First-principles data

C1 N1 (#58), external pressure of 16 GPa by hybrid DFT (HSE06) => lattice constant a 3.865 Å, cell length b 5.160 Å, c 2.336 Å, theoretical density 3.710 g cm⁻³, average nearest-neighbour interatomic distance 1.411 Å, smallest first-neighbour distance of nitrogen 1.411 Å; vs experimental value: C1 N1 (Pnnm): a = 3.935 Å (single crystal, synchrotron single-crystal XRD, on the paper's own axes)
Cu2SnTe3 (Cc), Cc order by DFT-PBEsol => density of states within about 0.4 eV of the Fermi energy 0.252 states/eV per atom, E − E(Imm2 ordering) 0.964 meV per atom
Li3 Na1 S2 Se2 Zr1 (#35) by DFT (r2SCAN) (remark: doubtful) => hole effective mass m_h* harmonically averaged over directions 1.811 m_0
Mn1 Ni6 Sn1 (#123) by rSCAN => density of states within about 0.2 eV of the Fermi energy 0.626 states/eV per atom, spin polarisation of the electronic states near the Fermi level -35.63 %, highest spin moment of any atom 3.641 μB
Hf2 N4 Zr3 (#164), (0001) biaxial strain, ε = -1.5% by DFT (r2SCAN) => lattice strain perpendicular to the (0001) planes 1.080 %
I2 La2 Pb1 (#166) by vdW-DF3-opt1 (remark: doubtful: the gap is so narrow that the bands may be inverted) => hole effective mass m_h* harmonically averaged over directions 0.599 m_0
Ag2 Co2 In3 Sb3 (#156), external pressure of 8 GPa by DFT (r2SCAN) => calculated electronic band gap 0.0 eV
N3 Nb2 Ta1 (#71), external pressure of 6 GPa by DFT-PBEsol => density of states within about 0.2 eV of the Fermi energy 0.432 states/eV per atom
Ag1 Ca2 Ge2 (#12) by MACE-MPA-0 (machine-learned potential) => G_H 29.21 GPa, E_VRH 73.66 GPa, ν_VRH 0.261, v_L (polycrystal) 4.367 km/s, isotropic aggregate V_S 2.484 km/s, Debye temperature from elastic constants 287.5 K
F6 Mo1 Sb1 (#147) by DFT-PBEsol (remark: not the ground state) => average volume per atom 16 Å³ per atom
W3Sn (Pm-3n) by DFT (r2SCAN) => density of states within about 0.2 eV of the Fermi energy 0.509 states/eV per atom, G_H 121.0 GPa, E_VRH 314.1 GPa, elastic tensor component C11 485.7 GPa, elastic tensor component C12 146.9 GPa, elastic tensor component C44 96.31 GPa
F4 H2 Zn1 (#12) by PBEsol+D3 (remark: doubtful: it includes the strain energy of another functional's geometry) => formation energy from the elements -1.9 eV atom⁻¹